According to SevenNet-0+D3(BJ) (machine-learned potential), Cl1 Sb1 Sr4 Te2 (space group I4/mmm) has a c44 of 7.25 GPa, an isotropic Poisson ratio (VRH) of 0.320, a polycrystalline P-wave velocity of 3.408 km/s, a transverse elastic wave velocity in the polycrystal of 1.753 km/s and an elastic Debye temperature θD of 178.0 K.

According to HISS+SOC, Ge7 Si4 Sn1 (space group P1) has a calculated band gap of 1.04 eV.

According to HSE06 hybrid DFT, P2 Ru2 Yb1 (space group I4/mmm) has a volume of 15.8 A^3/atom.

According to DFT (PBEsol), PbZnSnTe3 (space group Imm2) has a volume of 29.0 A^3/atom.

According to DFT (PBEsol), CsCl-type MnPd (+2% (110) biaxial strain, out-of-plane dimension fixed) (remark: not the ground state; doubtful) has an average Fermi velocity of 5.013 10⁵ m/s.

According to AM05, HfV3O8 (space group Immm) has a mean density of states in a window of roughly ±0.4 eV centred on EF of 0.510 states/eV per atom, a degree of spin polarisation around EF of 92.02 % and a maximum local spin moment of 1.114 μB.

At the r2SCAN meta-GGA level, B6 Y1 Zr2 (space group P6/mmm) shows an intrinsic resistivity at 300 K of 8.0 μΩ cm.

According to r2SCAN meta-GGA, KNaBaSn (space group F-43m) has a volume of 35.7 A^3/atom.

According to MACE-MPA-0 (machine-learned potential), corundum V2O3 (space group R-3c) (-3% biaxial strain in the (10-10) plane) has a lowest optical phonon frequency at Γ (imaginary shown as negative) of 170.2 cm⁻¹.

According to MS2, Ga1 Ni1 P1 (space group F4̄3m) has a mean density of states in a window of roughly ±0.2 eV centred on EF of 0.286 states/eV per atom and an average Fermi velocity of 5.898 10⁵ m/s.

According to DFT (PBEsol), Ag1 Cu2 Zn3 (space group P4/mmm) (remark: doubtful) has an intraband plasma energy for polarisation parallel to the c axis of 8.811 eV.

At the r2SCAN meta-GGA level, L12 Ni₃In (-1% strain applied along the [110] axis) shows a density of 9.585 g/cm³, a mean nearest-neighbour (NN) spacing of 2.589 Å, a shortest bond length from Ni to its first coordination sphere of 2.589 Å, a maximum first-shell bond length around nickel of 2.617 Å and an average transverse strain of 0.301 %.

According to DFT (PBEsol), Al1 In2 P1 Sb2 (space group I4̄m2) has an elastic Debye temperature θD of 247.4 K.

According to AM05, cubic boron nitride (+2.4% strain applied along the [001] axis) has a volume of 6.0 A^3/atom. As measured, unstrained BN (F-43m) has a volume of 5.91 Å³/atom (diffraction).

According to r2SCAN meta-GGA, orthorhombic B19 nitinol has a density of 6.613 g/cm³, a mean nearest-neighbour (NN) spacing of 2.522 Å, a lattice constant a of 4.089 Å, a length of lattice vector b of 2.853 Å, a c of 4.587 Å and an average distance from the Ni site to its 12 nearest neighbors of 2.657 Å. Experimentally, TiNi (phase not stated) has a density of 6.5 g/cm³ (shape-memory alloy).

According to HSE12, As3 B1 Ga2 (space group I4̄m2) ((001) in-plane biaxial strain of +1.5%) has a calculated band gap of 1.54 eV.

At the DFT (PBEsol) level, Ba1 O6 Rh1 Si1 (space group P312) (remark: doubtful) shows a G_VRH of 36.89 GPa, a modulus of elasticity (Hill average) of 99.38 GPa, a c11 of 212.5 GPa, a c12 of 120.7 GPa, a c13 of 60.86 GPa and a c33 of 126.9 GPa.

According to HSE06 hybrid DFT, Be4Te3Se (space group Amm2) (+3% biaxial strain in the (010) plane, other dimensions held) (remark: without LO-TO splitting) has a top zone-centre optical mode of 500 cm⁻¹.

At the DFT (PBEsol) level, Cd2YPO6 (space group R-3) shows a K0 of 187 GPa.

At the PET-OMat-S (machine-learned potential) level, Al1 Cu2 V1 (space group Fm3̄m) shows a K0 of 148 GPa.

According to LC-ωPBE, Ca2 F2 Ge1 Te2 (space group P4̄m2) has a volume of 23.4 A^3/atom.

At the DFT-LDA level, CsCl-type PdCu (pressurized to 4 GPa) (remark: without LO-TO splitting) shows a top zone-centre optical mode of 239 cm⁻¹.

According to vdW-DF2, niobium germanium carbide MAX phase (space group P6₃/mmc) has a ΔEf of -0.44 eV atom⁻¹.

According to r2SCAN meta-GGA, zircon-type scandium vanadate has a lowest optical phonon frequency at Γ (imaginary shown as negative) of 104.1 cm⁻¹, a ⟨ε∞⟩ of 4.665, a zero-frequency electronic refractive index (directional average) of 2.160 and a birefringence Δn (ne − no) of 0.188.